Compound, Symmetry, System, Theory, Remark, Result, experimental value
Ta2Nb2C3, R3m, -, MACE-MPA-0 (machine-learned potential), -, second-order elastic constant C44 31.65 GPa, -
2H-SnS2, P-3m1, "In substituting for Sn, 1 in 9", SevenNet-0+D3(BJ) (machine-learned potential), -, energy of substitution 0.2 eV, -
TiAu2, I4/mmm, -, PBEsol, -, electronic DOS in a window of about ±0.4 eV centered on the Fermi energy 0.687 states/eV per atom; degree of spin polarisation around E_F 18.94 %; largest atomic spin magnetic moment 0.228 μB, -
Au, Im-3m, "(111) surface, 16.2 Å film", EAM (force field), -, surface energy 1.6 J m⁻², Au (Fm-3m): mean surface energy = 1.41 J/m² (near melting point)
Cu3Sn, -, "(0001)-oriented film, about 9 Å thick", r2SCAN+D3(BJ), -, work function 4.5 eV, -
Sc2YN3(10-10) surface, P-3m1, 8.5 Å film, PBE, -, electronic DOS in a window of about ±0.2 eV centered on the Fermi energy 0.378 states/eV per atom, -
SnGe3(100) surface, Pmn2_1, "6.3 Å film, hydrogen-capped", LDA, -, ionization potential (IP) 5.1 eV, -
CdHgZnTe3(010) surface, Imm2, 4.5 Å film, PBEsol, -, average nearest-neighbor distance 2.655 Å; distance between the top and bottom atomic planes of the slab 2.796 Å; shortest interatomic distance 2.555 Å, -
Ag2CuSn(010) surface, P2_1/m, 4.6 Å film, PBEsol+D3(BJ), doubtful: it includes the strain energy of another functional's geometry, surface energy 1.5 J m⁻², -
Mo3Fe3Ge2, Pmmm, -, PBE, -, total magnetic moment per atom 0.8 μB/atom, -
Ge5Si(11-20) surface, P3m1, "6.1 Å film, hydrogen-capped", HSE06@PBE, -, conduction band minimum below the vacuum level 3.1 eV, -
Ta2WMoC4, Amm2, "neutral Vac_{C} (next to 1 Mo, 3 Ta and 2 W), 24-atom cell", r²SCAN, -, electronic DOS in a window of about ±0.4 eV centered on the Fermi energy 0.465 states/eV per atom, -
CoFe, -, "(110)-oriented film, about 8 Å thick, with Ga for the outermost Fe", RPBE, -, electronic DOS in a window of about ±0.2 eV centered on the Fermi energy 0.541 states/eV per atom; degree of spin polarisation around E_F -16.88 %; largest atomic spin magnetic moment 2.735 μB, -
TaMoSSe3, P3m1, "neutral Se_{S}, 24-atom cell", PBE+D3(BJ), doubtful, electronic DOS in a window of about ±0.4 eV centered on the Fermi energy 0.356 states/eV per atom, -
TaW2Si6, C2/m, -, PBEsol, -, E_form -0.5 eV/atom, -
α-dibismuth triselenide, -, "nanosheet, 2 layers", HSE06@PBE, -, conduction band minimum below the vacuum level 4.9 eV, -
PbCdSeTe(11-20) surface, R3m, 4.4 Å film, PBE, -, surface energy 0.1 J m⁻², -
Ta3Nb2Si2C3, Imm2, -, optB88-vdW, doubtful: the cell and its end members may not have kept one structure, mixing enthalpy with respect to Immm Ta3Nb2C5 and Immm Ta3Nb2Si5 299.7 meV per atom, -
Hf2Sn2S3Te3Se2, Pm, -, r2SCAN+D3(BJ), -, E_form -0.8 eV/atom, -
Si2CGe(11-20) surface, P3m1, 8.6 Å film, PBEsol, -, work function 4.4 eV, -
Pt2Si3(0001) surface, P6_3/mmc, 12.1 Å film, r²SCAN, -, work function 4.3 eV, -
InGa2As3(11-20) surface, P3m1, 8.3 Å film, vdW-DF-cx, -, ionization potential (IP) 5.0 eV, -
zinc-blende CdTe, F-43m, "Hg substituting for Cd, 1 in 16", PET-MAD-S 1.6 (machine-learned potential), -, energy of substitution 0.7 eV, -
silicon(IV) oxide (SiO2), -, "(100)-oriented film, about 8 Å thick, with S for the outermost O", LDA, -, computed lowest direct band-gap energy E_dir 4.786 eV, -
lutecium (Lu), P6_3/mmc, "(0001) slab, 10.9 Å film", r²SCAN, -, work function 3.4 eV, Lu (P63/mmc): work function = 3.3 eV (experimental value quoted from Michaelson's 1977 compilation)
HfNbCN, R3m, "neutral Nb_{Hf}, 28-atom cell", LDA, -, electronic DOS in a window of about ±0.4 eV centered on the Fermi energy 0.323 states/eV per atom, -
Ge2S3Se, P1, -, PBEsol, -, volume per atom 24 Å³ per atom, -
AgCdSb3, I4mm, -, rVV10, -, electronic DOS in a window of about ±0.2 eV centered on the Fermi energy 0.468 states/eV per atom, -
Mo2S3Se, P3m1, "neutral S_{Mo} (next to 6 S), 24-atom cell", PBE+D3(BJ), -, "avg. 1NN radial relaxation around the defect (+ outward, − inward) 0.035 Å; maximum displacement of a host atom from its unrelaxed position 0.136 Å", -
NiCu, P-6m2, -, PBEsol, -, volume per atom 11 Å³ per atom, -
CdHgZn2Se2S2, Pm, "In_{Hg}, 1 in 4", r²SCAN, -, energy of substitution -0.2 eV, -
BiSbSe2I2, P2_1/m, -, PBE+D3(BJ), -, direction-averaged hole mass m_h (harmonic mean) 1.125 m0, -